1. SrLa2Sn3O9 (P-3m1, #164): PBEsol density 6.659 g/cm³, mean distance to the nearest neighbour 2.202 Å, lattice constant a 5.873 Å, lattice constant c 7.226 Å, mean distance from the Sn site to its 6 nearest neighbours 2.084 Å
2. Si3CO8 (C2): PBEsol formation energy -2.35 eV/atom
3. Pb5S4Se (C2/m, #12): PBE formation energy -0.55 eV/atom
4. Mn3Co3Pt2 (P4mm, #99), biaxial ε_∥ = +1%, (001) plane: r2SCAN (remark: not the ground state) density of states within about 0.2 eV of the Fermi level 0.537 states/eV per atom, spin polarisation near the Fermi level -40.26 %, largest spin moment on one atom 3.882 μB, mean in-plane stress, positive in tension 1.137 GPa
5. SnSi3C4 (Amm2, #38), +0.8% strain applied along the [100] axis: r2SCAN volume 11.8 Å³/atom
6. cubic perovskite CaSnO3 (Pm-3m, #221), at 2.5 GPa: LAK calculated band gap 3.07 eV [experimental value: CaSnO3 (orthorhombic perovskite) at ambient pressure: band gap = 4.4 eV]
7. Cs2Sr2Cl3I3 (P-4m2): PET-OMAD-S (machine-learned potential) volume 43.2 Å³/atom
8. Sc4C3 (R-3m, #166): LDA (remark: doubtful: the gap is so narrow that the bands may be crossed or inverted) calculated smallest direct gap 0.141 eV
9. Mn3Ga (Pm-3n), +1% uniaxial strain along [111], other dimensions held: PET-OMat-S (machine-learned potential) energy relative to the unstrained cell 1.047 meV/atom, uniaxial stress, positive in tension 2.841 GPa
10. LiOH (P4/nmm, #129): LDA electron effective mass 0.68 m_e
11. Mg2Pb3Se5 (I4/mmm), -1.6% uniaxial strain along [100]: PBE calculated smallest direct gap 0.670 eV
12. BN (P63/mmc, #194), biaxial ε_∥ = +1.2%, (0001) plane: rVV10 volume 9.4 Å³/atom [experimental value: unstrained BN (P63/mmc): volume = 9.04 Å³/atom (diffraction)]